Computed values

When GaAlAsSb [R3m] is calculated with DFT (PBE), the elastic stiffness constant C33 is 114.5 GPa and the elastic stiffness constant C44 is 30.12 GPa. We ran r2SCAN+D3(BJ) on ScSbSe₂Te [R3m] and found that its elastic stiffness constant C33 is 55.84 GPa, its elastic stiffness constant C44 is 20.45 GPa and its Poisson's ratio νH in the Hill approximation is 0.235. We ran DFT-LDA on ordered Ge₀.₉Si₀.₁ [I4̄m2] and found that its elastic stiffness constant C33 is 126.4 GPa, its elastic stiffness constant C44 is 65.34 GPa, its Poisson's ratio νH in the Hill approximation is 0.214, its estimated Vickers hardness (empirical correlation) is 8.032 GPa, its longitudinal wave velocity of the polycrystalline aggregate is 5.321 km s⁻¹ and its transverse acoustic velocity vT in polycrystalline form is 3.211 km s⁻¹. We ran DFT (PBEsol) on quartz-type germania and found that its elastic stiffness constant C33 is 101.9 GPa, its elastic stiffness constant C44 is 30.80 GPa, its Poisson's ratio νH in the Hill approximation is 0.234, its longitudinal wave velocity of the polycrystalline aggregate is 4.050 km s⁻¹, its transverse acoustic velocity vT in polycrystalline form is 2.385 km s⁻¹ and its Debye characteristic temperature from elastic data is 329.4 K. Measurements on GeO2 (P3221) find a C33 of 118.8 GPa (single crystal, Brillouin scattering), a C44 of 38.6 GPa (single crystal, Brillouin scattering), a longitudinal speed of sound of 4.1 km/s (α-quartz, polycrystal) and a transverse speed of sound of 2.55 km/s (α-quartz, polycrystal). Measurements on GeO2 (amorphous) find a Debye temperature of 309 K (low-temperature limit). Measurements on GeO2 (amorphous, vitreous) find a Poisson's ratio of 0.19 (77 K).